Formula, Symmetry, System, experimental value, Theory, Remark, Result
VNbN2, P-6m2, "(11-20) surface plane, 8.5 Å thick", -, PBEsol, -, total magnetic moment per atom 0.2 μB per atom
ordered Ga0.5Al0.5N, R3m, "(11-20) surface plane, 4.7 Å thick", -, HSE06, -, ionization potential 6.0 eV
ordered Sr0.125Ca0.875, P-6m2, -, -, LDA, doubtful, average DOS within approximately ±0.4 eV of the Fermi level 1.225 states/eV per atom
HfSn3C4, P-43m, -, -, PBE, -, bulk modulus 129 GPa
Pd2Si, I4/mmm, "neutral Si antisite on the Pd site, 24-atom simulation cell, +1.5% equibiaxial strain parallel to (001)", -, rev-vdW-DF2, -, average DOS within approximately ±0.4 eV of the Fermi level 0.452 states/eV per atom
Pd3Ni3Ge2Si, Pm, -, -, PET-OMat-S (machine-learned potential), -, θ_D from elastic constants 315.2 K
Ta2Mo2CN3, P3m1, -, -, PBEsol, -, length of lattice vector a 2.900 angstrom; c-axis lattice parameter 11.40 angstrom
ZrPtS2Se2, Pm, -, -, r2SCAN+D3(BJ), -, ΔE_f -1.0 eV atom⁻¹
alpha-W, -, "(111) surface plane, 5.5 Å thick", -, PBE, -, ⟨d_NN⟩ 2.559 angstrom; separation of the film's two opposite outermost atomic planes 3.928 angstrom; minimum distance between any two atoms 2.550 angstrom
Ni3CuAl4, R-3m, -, -, PBE, -, average DOS within approximately ±0.4 eV of the Fermi level 0.332 states/eV per atom
monoclinic Ga2Se3, -, "(010) surface plane, 5.8 Å thick", -, PBEsol, -, electron affinity 4.2 eV
YF3, Pnma, -, -, PBE, -, computed widest gap in the density of states around E_F 7.607 eV; computed HOMO-LUMO gap 7.607 eV
GaS, R-3m, "neutral S vacancy, 28-atom cell", "GaS (3-layer polytype, R-3m): band gap 2.55 eV (film, room-temperature photoluminescence)", PBE0@PBE, -, computed widest gap in the density of states around E_F 2.188 eV; computed HOMO-LUMO gap 2.188 eV
ordered In0.5Ga0.5P0.5As0.5, P3m1, "neutral missing In atom, 36 atoms/cell", -, LDA, doubtful, total magnetic moment per cell 0.000 μB; largest single-site spin moment (m_max) 0.000 μB
ZnMnTe2, P312, -, -, LDA, not the ground state, average DOS within approximately ±0.4 eV of the Fermi level 0.583 states/eV per atom; spin polarization P close to the Fermi level -10.23 %; largest single-site spin moment (m_max) 3.863 μB
Bi2SSe2, R-3m, "isolated sheet, layer count 2", -, PBE+D3, -, ionization potential 5.9 eV
ordered Sr0.5Ca0.5CAs2, Pmmm, "La replacing Sr, 1 of 4 replaced", -, LDA, -, energy of substitution -0.3 eV
PtPdSi, I-4m2, biaxially strained by +3% in the (001) plane, -, PBEsol, -, length of lattice vector a 4.125 angstrom; c-axis lattice parameter 5.499 angstrom
rock-salt TiN, Fm-3m, -, "a = 4.242 Å (rock-salt, relaxed), density 5.4 g/cm³ (cubic, 293 K)", LDA, -, length of lattice vector a 4.177 angstrom; ρ 5.639 g/cm3; ⟨d_NN⟩ 2.088 angstrom; minimum distance between any two atoms 2.088 angstrom
PtNiAl2, Pmn21, "(100) surface plane, 6.2 Å thick", -, PBEsol, -, electron work function 4.8 eV
rock-salt YBi, Fm-3m, "(001) surface, 15.8 Å film", -, PBEsol, -, electron work function 4.1 eV
PdNiSi2, P21/m, "Au substituting for Pd, 1 in 8", -, PBE, -, average DOS within approximately ±0.4 eV of the Fermi level 0.337 states/eV per atom
NaPF6, Fm-3m, "(001) surface plane, 3.9 Å thick", -, PBEsol, -, specific surface energy 0.1 J/m2
Si3SnGe2, Cm, -, -, PBEsol, -, average distance from Ge to its 4 nearest neighbors 2.467 angstrom; average distance from Sn to its 4 nearest neighbors 2.562 angstrom